DFT results

| Compound | Symmetry | System | experiment | Method | Remark | Result |
|---|---|---|---|---|---|---|
| Al2InN3 | Cmc2_1 | +2% equibiaxial strain in (001) | - | DFT-r2SCAN | - | longest N bond length in the first coordination shell 1.920 Å; ε_⊥ (normal to the (001) plane) -1.261 % |
| Ti3NbC2Si2 | Pmm2 | - | - | optB88-vdW | - | density of states N(E) averaged over approximately E_F ± 0.2 eV 0.689 states/eV per atom |
| TiZrN2 | P4/mmm | under uniaxial strain of -1.5% in the [001] direction | - | DFT-PBE | - | average volume per atom 10.9 Å^3/atom |
| AlNi6Ru | P4/mmm | under uniaxial strain of -0.8% in the [110] direction | - | DFT-PBE | - | unit cell dimension a 5.054 Å; c-axis length 3.619 Å; calculated density 8.628 g/cm3; mean distance to the closest neighbouring atom 2.526 Å; min. Ni–1NN distance 2.525 Å; longest Ni bond length in the first coordination shell 2.554 Å |
| ZnGeCl6 | - | ultrathin sheet | - | DFT-PBEsol | - | softest optical mode frequency at q = 0 (negative if unstable) 90.27 1/cm |
| 4H-SiC | - | under uniaxial strain of +1% in the [11-20] direction | unstrained SiC (4H, P63mc): band gap = 3.26 eV (300 K) | LAK | - | computed band gap 2.99 eV |
| CuAu-ordered GaInSb2 | - | under uniaxial strain of +1% in the [110] direction | - | PET-OMat-S (machine-learned potential) | without LO-TO splitting | maximum zone-center phonon frequency (no LO-TO splitting) 190 1/cm |
| TaAl | P4/mmm | - | - | TPSS | doubtful: it includes the strain energy of another functional's geometry | relative energy E_rel vs. the CuPt-type polymorph -156.2 meV/atom |
| Sn3Pb4Se7 | R-3m | - | - | DFT (LDA) | - | formation enthalpy -0.49 eV/atom |
| ZrBr | R-3m | +0.8% equibiaxial strain in (0001) | unstrained ZrBr (R-3m): volume = 24.86 Å³/atom (diffraction) | vdW-DF-cx | - | average volume per atom 24.6 Å^3/atom |
| beta-InSe | P6_3/mmc | - | highest zone-centre phonon = 227 cm⁻¹ (micro-Raman at room temperature) | DFT (LDA) | without LO-TO splitting | maximum zone-center phonon frequency (no LO-TO splitting) 232 1/cm |
| NbVO4 | Pmmm | NM calculation | - | DFT-PBE | - | density of states N(E) averaged over approximately E_F ± 0.4 eV 0.787 states/eV per atom; ΔE with respect to the FM-initialized state 272.9 meV per V atom |
| CsH2PO4 | P21 | - | - | DFT-HSE06 | - | computed direct gap E_g,dir 7.253 eV |
| zinc-blende AlP | F-43m | +1% equibiaxial strain in (110) | - | GFN1-xTB (tight binding) | - | average volume per atom 21.8 Å^3/atom |
| InScN2 | R-3m | at 2 gigapascals | - | DFT-PBE | without LO-TO splitting | maximum zone-center phonon frequency (no LO-TO splitting) 571 1/cm |
| AlGaInP3 | P3m1 | - | - | GW (G₀W₀@PBE) | - | computed band gap 1.85 eV |